{"compound": "Lu₂TeSeH₂", "space_group": "P6̄m2", "system": "2 + 2 superlattice", "method": "LDA", "volume [Å³/atom]": 15.7}
{"compound": "Tl2PtCl6", "space_group": "Fm-3m", "method": "r2SCAN", "volume [Å³/atom]": 26.5, "lab value": "volume 25.79 Å³/atom (diffraction)"}
{"compound": "ScRhIn₅", "space_group": "P4/mmm", "method": "r²SCAN+D3(BJ)-ATM", "volume [Å³/atom]": 21.5}
{"compound": "Pd3In", "space_group": "Pm-3m", "system": "-0.75% biaxial strain in the (111) plane", "method": "r²SCAN+SOC", "volume [Å³/atom]": 15.8}